Computed values

With r2SCAN, we obtain for orthorhombic VMg2O3 [No. 44] a net spin moment of 0.00 Bohr magnetons per atom.
With r²SCAN+rVV10 with independent particles and HSE06's gap, at long wavelengths, we obtain for PbSn3O8 [Pmn21] (gap: HSE06, wavelength: 450, thickness: 500) a static refractive index in the independent-particle approximation of 2.07 and a static birefringence Δn (IPA) of 0.077.
With r²SCAN+U, we obtain for monoclinic Mn2LiO4 [No. 10] a V/N of 10.2 Å3/atom. As measured, Mn2LiO4 (Fd-3m) has a volume of 10.01 Å³/atom (diffraction).
Calculations on triclinic PdICl [No. 2] with HSE06 yield a computed minimum direct band gap of 1.95 eV.